At the PBE+D3(BJ) level, a sheet of 1T-TiTe2 (P-3m1) (3 layers) shows a mean distance to the nearest neighbour of 2.748 Å, a height between the outermost atoms of 16.39 Å and a mean spacing of the layers of 6.433 Å.

According to HSE06@PBE, HfZrSe4 (Pc) has a computed band gap of 1.61 eV.

According to r²SCAN, the GeSn2N4(010) surface (P21/m) (6.6 Å thick film) has a mean distance to the nearest neighbour of 1.883 Å, a distance between the film's outermost nuclei of 5.632 Å and a shortest distance between two atoms of 1.739 Å.

At the PBE+D3(BJ) level, the BiCdO2Br(010) surface (P21/m) (6.3 Å thick film) (remark: doubtful: it includes the strain energy of another functional's geometry) shows a surface energy of 0.62 J/m².

At the LDA level, a sheet of α-GeS (layer count 1) (remark: doubtful: it relaxed to a cell whose proportions differ from the given one's by over 8%) shows an ionization potential of 4.62 eV. When GeS (orthorhombic (GeS-type, Pnma)) is measured, the ionisation energy is 5.7 eV (photoemission).

At the GGA-PBEsol level, the NiSi(010) surface (Pmmn) (8.1 Å thick film) shows a work function of 4.95 eV. Experimentally, NiSi (Pnma) has a work function of 4.84 eV.

At the revPBE level, the beta-GaAlO3(100) surface (5.2 Å thick film) shows an ionization potential of 6.60 eV.

At the GGA-PBE level, a neutral Zn vacancy (V_{Zn}) (6-fold site) in Zn3Ti3N (Fd-3m) (supercell of 28 atoms) shows a density of states within about 0.4 eV of the Fermi level of 0.758 states/eV per atom.

According to r²SCAN, a sheet of Hf3S4Se2 (remark: doubtful) has an electron affinity of 4.98 eV.

At the GGA-PBEsol level, B2 AlCo (Pm-3m) shows a density of states within about 0.2 eV of the Fermi level of 0.406 states/eV per atom.

At the GGA-PBE level, AgIn3 (I4/mmm) shows a computed band gap of 0.00 eV.

At the r²SCAN level, a Sb-on-Ge substitution (Sb_{Ge}) (site 2 of 5) in SiGe5N8 (Pm) (dopant: Sb, 10%) shows a lattice constant a of 7.912 Å, a lattice constant b of 3.099 Å, a lattice constant c of 7.987 Å, a mean distance from the doped site to its 4 nearest neighbours of 2.033 Å and a change in volume per atom of 2.538 %.

According to r²SCAN, trigonal NbLiO3 has a lattice constant a of 5.131 Å, a lattice constant c of 13.89 Å, a density of 4.651 g/cm³, a mean distance to the nearest neighbour of 1.913 Å and a mean distance from Nb to its 6 nearest neighbours of 2.007 Å. Experimentally, it has a = 5.148, c = 13.863 Å (hexagonal axes) and a density of 4.628 g/cm³ (ilmenite, single crystal).

According to LDA, Ti2ZrHf2N5 (Imm2) has a volume of 10.5 Å³ per atom.

At the GGA-PBEsol level, Cs5ClBr4 (I4/m) shows a lowest optical phonon at the zone centre (negative if imaginary) of 32.46 cm⁻¹ and a mean electronic relative permittivity of 2.625.

At the GGA-PBEsol level, a neutral Ni-on-Al antisite defect (Ni_{Al}) (next to 6 Co and 2 Ni) in Al5Ni3Co2 (Cmmm) (supercell of 40 atoms) shows a density of states within about 0.4 eV of the Fermi level of 0.561 states/eV per atom.

According to WC, OsRb2Br6 (Fm-3m) has a net moment of 0.22 μB per atom.

According to PBE+D3, the K3P(0001) surface (P63/mmc) (10.1 Å thick film) has an ionization potential of 2.11 eV.

According to GGA-PBEsol, a neutral Al vacancy (V_{Al}) in AlGaN2 (P3m1) (supercell of 36 atoms) has a mean outward shift of the defect site's first shell of neighbours of 0.226 Å and a largest shift of a host atom of 0.231 Å.

At the r²SCAN level, the B2 CoTi(110) surface (8.4 Å thick film) (remark: doubtful) shows a density of states within about 0.2 eV of the Fermi level of 0.571 states/eV per atom, a spin polarisation near the Fermi level of 23.63 % and a largest spin moment on one atom of 1.316 μB.

At the MACE-MPA-0 (machine-learned potential) level, the TiSiO4(010) surface (Cmmm) (6.4 Å thick film) shows a surface energy of 0.57 J/m².

According to GGA-PBE, VTaTi2ZrN5 (Imm2) has an energy of formation of -1.40 eV per atom.

According to GGA-PBEsol, TaWMo2Si8 (Cmm2) has a density of states within about 0.4 eV of the Fermi level of 0.237 states/eV per atom, a shear modulus (Hill average) of 166.2 GPa, a Young's modulus (Hill average) of 396.6 GPa, a Poisson's ratio (Hill average) of 0.193, a longitudinal speed of sound in a polycrystal of 7.408 km/s and a transverse speed of sound in a polycrystal of 4.570 km/s.

At the HSE03 level, InScYN3 (Imm2) shows a computed smallest direct gap of 2.483 eV.

At the GGA-PBE level, the (11-20) surface of MnCoSeTe (P3m1) (8.0 Å film) (remark: doubtful) shows a density of states within about 0.2 eV of the Fermi level of 0.600 states/eV per atom, a spin polarisation near the Fermi level of 44.43 % and a largest spin moment on one atom of 3.862 μB.

At the GGA-PBE level, the NiPtGe2(010) surface (P21/m) (5.5 Å thick film) shows a density of states within about 0.2 eV of the Fermi level of 0.558 states/eV per atom.

At the SevenNet-0 (machine-learned potential) level, Li4NbTi3 (Im-3m) shows a highest zone-centre vibration of the computed cell of 447.2 cm⁻¹.

At the GGA-PBE level, the (100) surface of TaNbP2 (Imm2) (8.3 Å film) shows a surface energy of 2.41 J/m².

At the MACE-MPA-0 (machine-learned potential) level, ZrWSi (P-62m) shows an energy of formation of -0.60 eV per atom.

At the r²SCAN level, AlGaInP3 (Imm2) (remark: without LO-TO splitting) shows a top optical phonon of 434 cm⁻¹.

At the PBEsol+D3 level, the (110) surface of zinc-blende GaN (F-43m) (6.4 Å film) shows a computed smallest direct gap of 1.862 eV. Measurements on bulk GaN (cubic, F-43m) find a band gap of 3.23 eV (300 K).

According to GGA-PBE, a sheet of Sn4Se3S5 (remark: doubtful) has an ionization potential of 6.27 eV.